[hybrid DFT (HSE06)] V2O5 (space group Fdd2): computed band gap = 4.33 eV; vs measured: V2O5 (orthorhombic alpha-V2O5, Pmmn): optical gap = 2.47 eV (powder, UV-Vis absorption)
[DFT (r2SCAN)] dilithium oxide (space group Fm-3m): bulk modulus B = 87 GPa; vs measured: bulk modulus = 90 GPa (anti-fluorite)
[PBE0] BaZr2F10 (space group C2/c): computed lowest direct bandgap = 9.76 eV, mass density = 3.23 g/cm^3; vs measured: BaZr2F10 (β): density = 4.35 g/cm³
[r²SCAN+rVV10] Mg2NiNF3 (space group P4/mmm): volume = 10.4 Å³ per atom
[r²SCAN+rVV10] NpB2O6 (space group C2): E_form = -2.76 eV atom⁻¹
[r²SCAN linear response, Monte Carlo] Li2CaOs2O7 (space group I4/mmm): antiferromagnetic ordering temperature T_N from linear-response exchange parameters = 529 K
[DFT (r2SCAN)] Ba2SrWO6 (space group Fm-3m): G-modulus = 46 GPa, Young's modulus = 121 GPa
[r²SCAN+rVV10] Na2WTcO6 (space group P21/m): highest magnetic moment on any atom = 1.34 μ_B, magnetisation μ_0M = 0.00 T, energy gain of the FM state over the most stable alternative spin configuration = -270 meV per magnetic atom